With DFT (r2SCAN), we obtain for tetragonal HfNbSi2As2 [P4mm] a theoretical density of 7.821 g cm⁻³, an avg. NN distance r_NN of 2.641 angstrom, a lattice parameter along the a axis of 3.540 angstrom, a c of 8.087 angstrom and an average of the 9 shortest interatomic distances from the Hf site of 2.767 angstrom. With DFT (r2SCAN), we obtain for orthorhombic Ba2Cu3S5 [Cmmm] (+3% biaxial (001) strain at constant perpendicular cell length) a DOS within ~0.2 eV of E_F of 0.358 states/eV per atom, a ΔE vs. the undeformed cell of 21.60 meV atom⁻¹ and an average in-plane stress (tensile positive) of 4.407 GPa. Calculations on hexagonal TiBiTe2 [P-6m2] with LDA (VWN) yield a magnetization M of 0.00 Bohr magnetons per atom. With DFT (PBEsol), we obtain for orthorhombic TaNb5As2P4 [Imm2] a heat of formation of -0.97 eV per atom. Calculations on tetragonal ZrAl2Mn3 [P4/mmm] with PBEsol+DMFT yield a maximum long-time d-shell magnetic moment in the paramagnetic phase of 2.848 μ_B and a highest instantaneous on-site magnetic moment of the d electrons of 3.160 μ_B. With DFT (r2SCAN), we obtain for In2Al3P2As3 [R3m] a lowest zone-centre optic mode frequency (negative when imaginary) of 42.51 cm^-1, a lattice thermal conductivity at 300 K, averaged over x, y and z of 22.11 W m⁻¹ K⁻¹, a κ_L (⊥ c, 300 K) of 27.42 W m⁻¹ K⁻¹ and an average lattice thermal conductivity of the isotopically pure crystal at 300 K of 22.15 W m⁻¹ K⁻¹. With rev-vdW-DF2, we obtain for hexagonal SiTe [P63/mmc] a DOS within ~0.2 eV of E_F of 0.280 states/eV per atom, a mean Fermi speed of 7.240 10⁵ m/s and an E − E(Cmc21) of 249.2 meV atom⁻¹. Calculations on CdMnTe2 [Pmm2] with DFT (r2SCAN) (remark: not the ground state) yield a lowest zone-centre optic mode frequency (negative when imaginary) of 26.57 cm^-1. With hybrid DFT (HSE06), we obtain for cubic Zr3P4 [I-43d] (remark: without LO-TO splitting) a top zone-centre optical mode of 340 cm^-1. Calculations on monoclinic CdInGaSe2Te2 [C2] (under an applied pressure of 1 GPa) with DFT (PBEsol) (remark: doubtful) yield an ε_s of 12.4. Calculations on cubic TiIrP [F-43m] (under an applied pressure of 2 GPa) with vdW-DF-cx yield an average volume per atom of 15.8 Å³/atom. With DFT (PBEsol), we obtain for tetragonal CsSrAs [P4/nmm] (remark: doubtful: two programs disagree under PBEsol) a lattice thermal conductivity at 300 K, averaged over x, y and z of 0.975 W m⁻¹ K⁻¹, a κ_L (⊥ c, 300 K) of 1.170 W m⁻¹ K⁻¹, a lattice thermal conductivity parallel to c (300 K) of 0.585 W m⁻¹ K⁻¹ and an average lattice thermal conductivity of the isotopically pure crystal at 300 K of 0.976 W m⁻¹ K⁻¹. With DD-RSH-CAM+SOC, we obtain for Bi2InS4Cl [C2/m] a calculated band gap E_g of 2.28 eV. With DFT (r2SCAN), we obtain for tetragonal Mg2AgGaTe4 [I-42m] ([001] axis strained by +4.5%, remaining dimensions unchanged) a lowest zone-centre optic mode frequency (negative when imaginary) of 44.28 cm^-1. With GW (G0W0@HSE06), we obtain for orthorhombic BN [Fmm2] (+1.5% shear, axes [100] and [010]) a calculated band gap E_g of 5.46 eV. As measured, unstrained BN (hexagonal (α-BN), P63/mmc) has a band gap of 6.0 eV (approximate). With DFT (r2SCAN), we obtain for trigonal In2GaAl3Sb6 [P31m] a hole conductivity effective mass (directional harmonic mean) of 0.144 m0. Calculations on rhombohedral Sc3Al2N5 [R-3m] with optB88-vdW yield a calculated band gap E_g of 0.54 eV. Calculations on tetragonal MgNi2Ga [P4/mmm] with DFT (PBEsol) yield an average volume per atom of 12.5 Å³/atom. With TASK, we obtain for trigonal CdAs2 [P-3m1] a DOS within ~0.2 eV of E_F of 0.314 states/eV per atom and a mean Fermi speed of 8.949 10⁵ m/s. With rev-vdW-DF2, we obtain for orthorhombic CuSn2 [Pnnm] a calculated band gap E_g of 0.00 eV. Calculations on TaWCo6 [P4/mmm] with DFT (PBEsol) (remark: without LO-TO splitting) yield a top zone-centre optical mode of 283 cm^-1. Calculations on CrB-type YSi [Cmcm] with rMS-RPBEl yield an average volume per atom of 21.9 Å³/atom. Calculations on hexagonal YZr2B6 [P6/mmm] with r2SCAN+rVV10 yield a calculated band gap E_g of 0.00 eV. With DFT (r2SCAN), we obtain for BeZn2Se3 [Imm2] (on the lattice of BeZn2S3) (remark: without LO-TO splitting) a top zone-centre optical mode of 597 cm^-1. In experiments on unstrained BeZn2Se3 (alloy, F-43m), the highest zone-centre phonon is 466 cm⁻¹ (Raman backscattering).